AgO [C2/m, monoclinic] was studied in r2SCAN meta-GGA, where its mean atomic volume equals 13.3 Å3/atom. As measured, AgO (C2/c) has a volume of 13.33 Å³/atom (diffraction).
MoS₃ [Pc, monoclinic] was studied in r²SCAN+rVV10, where its mean atomic volume equals 19.9 Å3/atom.
Within r2SCAN meta-GGA, Ga2Si [Pmna] is found to have a mean atomic volume of 19.8 Å3/atom.
Within r2SCAN meta-GGA, ordered NiSb₀.₂₅As₀.₇₅ [P6̄m2, hexagonal] is found to have a mean atomic volume of 14.9 Å3/atom.
Within r2SCAN meta-GGA, GdSbO₃ [Pnma, orthorhombic] is found to have a mean atomic volume of 15.4 Å3/atom.
Within r²SCAN+rVV10, Cr₃MgRb₄Cl₁₂ [Im3̄, cubic] is found to have a mean atomic volume of 24.4 Å3/atom.
Within r²SCAN+U, SrY2NiO5 [P21/c] is found to have a mean atomic volume of 13.2 Å3/atom.
MnMoSi [Pnma, orthorhombic] was studied in r2SCAN meta-GGA, where its mean atomic volume equals 13.5 Å3/atom.